CeNi (space group No. 63) / HSE06 / cell volume per atom: 20 Å3/atom
C20H18 (space group No. 5), P = 4.5 GPa / r2SCAN+D3(BJ) / cell volume per atom: 7 Å3/atom [measured: C20H18 (C2) at ambient pressure: volume = 9.16 Å³/atom (130 K, diffraction)]
PbCdTe2 (space group P3m1) / PBEsol / cell volume per atom: 39 Å3/atom
HgV8 (space group No. 139) / PBEsol / cell volume per atom: 14 Å3/atom
B2CSe (space group No. 122) / mBEEF / cell volume per atom: 10 Å3/atom
As2Ba3S8 (space group No. 164), biaxially strained by +1.5% in the (0001) plane / r2SCAN / cell volume per atom: 28 Å3/atom
GeNb5 (space group No. 189) / PBEsol / cell volume per atom: 17 Å3/atom
Al6CuRu2 (space group No. 15), -1% [010] uniaxial strain / HSE06 / cell volume per atom: 16 Å3/atom
Cu2Nb (space group No. 71) / HSE06 / cell volume per atom: 14 Å3/atom
AsNb (space group No. 62) / PBEsol / cell volume per atom: 17 Å3/atom [measured: AsNb (I41md): volume = 17.39 Å³/atom (diffraction)]
HfSe8TaTiZr (space group No. 8), P = 2 GPa / r2SCAN+D3(BJ) / cell volume per atom: 22 Å3/atom
AlB2Ga2P5 (space group No. 160), +1% [0001] uniaxial strain / r2SCAN / cell volume per atom: 17 Å3/atom
ZrCo2Sb2 (space group P-3m1) / PET-OMAD-S (machine-learned potential) / cell volume per atom: 18 Å3/atom
Sc4CoPd2Zn (space group R-3m) / optPBE-vdW / cell volume per atom: 18 Å3/atom
Br2I4In2Zr (space group No. 12) / r2SCAN / cell volume per atom: 39 Å3/atom
K2NiF4-type Ca2GeO4, +1.5% [110] uniaxial strain / LDA / cell volume per atom: 11 Å3/atom [measured: unstrained Ca2GeO4 (Pnma): volume = 14.46 Å³/atom (295 K, diffraction)]